{"compound": "Mg2GaAl3O8", "space_group": "R3m", "method": "DFT-HSE06", "lattice constant a [Å]": 5.721, "lattice constant c [Å]": 14.15, "density [g/cm³]": 4.065, "mean distance to the nearest neighbour [Å]": 1.887, "shortest distance from Mg to its first shell of neighbours [Å]": 1.919, "longest distance from Mg to its first shell of neighbours [Å]": 2.039}
{"compound": "CSe2", "space_group": "P42/mnm", "system": "at 3 GPa", "method": "r²SCAN+SOC", "calculated band gap [eV]": 1.54}
{"compound": "HfZrSbAs", "space_group": "P63mc, hexagonal", "method": "PET-OMat-S (machine-learned potential)", "volume [Å³ per atom]": 22.3}
{"compound": "HgGa2S2Se2", "space_group": "P1", "method": "DFT-PBEsol", "volume [Å³ per atom]": 23.8}
{"compound": "M'-LuTaO4", "space_group": "P2/c", "method": "DFT-r2SCAN", "mean electron effective mass [electron masses]": 1.98}
{"compound": "Pd2In3", "space_group": "P-3m1, trigonal", "system": "(0001) biaxial strain, ε = -2.4%", "method": "DFT-PBEsol", "density of states within about 0.2 eV of the Fermi level [states/eV per atom]": 0.269, "mean in-plane stress, positive in tension [GPa]": -5.274}
{"compound": "W", "space_group": "Im-3m, cubic", "method": "vdW-DF2", "calculated band gap [eV]": 0.00, "measured": "band gap = 0 eV (a metal, no gap)"}
{"compound": "AgTlVF6", "space_group": "F-43m", "method": "PET-OMat-S (machine-learned potential)", "bulk modulus [GPa]": 36}
{"compound": "Cu3VSSe3", "space_group": "R3m, rhombohedral", "method": "PET-OMat-S+D3(BJ) (machine-learned potential)", "bulk modulus [GPa]": 45}
{"compound": "C", "space_group": "R-3m", "system": "+1% uniaxial strain along [0001]", "method": "vdW-DF3-opt1", "volume [Å³ per atom]": 9.0, "measured": "unstrained C (Fd-3m): volume = 5.67 Å³/atom (diffraction)"}
{"compound": "Cs2UO4", "space_group": "Cmmm, orthorhombic", "system": "+3% [100] uniaxial strain", "method": "PBEsol+U", "energy relative to the unstrained cell [meV/atom]": 1.324, "uniaxial stress, positive in tension [GPa]": 0.545}
{"compound": "MgFe2TaO6", "space_group": "R3, rhombohedral", "method": "CHGNet 0.3.0 (machine-learned potential)", "remark": "not the ground state", "elastic constant C44 [GPa]": 37.92, "Poisson's ratio (Hill average)": 0.345, "longitudinal speed of sound in a polycrystal [km/s]": 5.416, "transverse speed of sound in a polycrystal [km/s]": 2.635, "elastic Debye temperature [K]": 394.0}
{"compound": "W3VS6Te2", "space_group": "Imm2", "method": "HSE06+D3(BJ)", "density of states within about 0.4 eV of the Fermi level [states/eV per atom]": 0.193}
{"compound": "Sr3TiFe2O9", "space_group": "P4/mmm", "system": "-1.6% uniaxial strain along [110]", "method": "DFT-HSE06", "calculated band gap [eV]": 0.00}
{"compound": "Zr3Ru3GeSi2", "space_group": "P-62m, hexagonal", "method": "DFT-r2SCAN", "volume [Å³ per atom]": 16.1}
{"compound": "TiAg", "space_group": "P4/mmm, tetragonal", "method": "rev-vdW-DF2", "density of states within about 0.2 eV of the Fermi level [states/eV per atom]": 1.228, "mean Fermi velocity [10⁵ m/s]": 3.841, "shear modulus (Hill average) [GPa]": 37.03, "Young's modulus (Hill average) [GPa]": 100.7, "elastic constant C11 [GPa]": 150.3, "elastic constant C12 [GPa]": 105.8}
{"compound": "Hf3AlN", "space_group": "Cmcm, orthorhombic", "method": "DFT (LDA)", "density of states within about 0.2 eV of the Fermi level [states/eV per atom]": 0.498}
{"compound": "Y2NiPdSn", "space_group": "Imm2, orthorhombic", "method": "PET-OMat-S (machine-learned potential)", "formation energy [eV per atom]": -0.75}
{"compound": "Ni5AgIn9", "space_group": "P31m", "method": "MACE-MPA-0 (machine-learned potential)", "remark": "without LO-TO splitting", "highest zone-center phonon frequency [cm⁻¹]": 213}
{"compound": "1T-SiTe2", "system": "+1.5% [11-20] uniaxial strain", "method": "r²SCAN+D3(BJ)", "calculated band gap [eV]": 0.00}
{"compound": "NiAg8In5", "space_group": "Amm2, orthorhombic", "system": "at 5 GPa", "method": "DFT-PBEsol", "density of states within about 0.4 eV of the Fermi level [states/eV per atom]": 0.323}
{"compound": "CO2", "space_group": "Pnma, orthorhombic", "system": "at 2 GPa", "method": "rVV10", "remark": "without LO-TO splitting", "highest zone-center phonon frequency [cm⁻¹]": 2330, "measured": "CO2 (alpha-CO2 (cubic), Pa-3): highest zone-centre phonon = 2344 cm⁻¹ (film, 65 K, infrared transmission spectroscopy)"}
{"compound": "Pt7Co", "space_group": "I4/mmm, tetragonal", "system": "in the Rh7Co lattice", "method": "DFT-PBEsol", "mean distance to the nearest neighbour [Å]": 2.651, "mean distance from the Pt site to its 12 nearest neighbours [Å]": 2.652}
{"compound": "Sr2BiI", "space_group": "R-3m, rhombohedral", "method": "DFT-r2SCAN", "formation energy [eV per atom]": -1.54}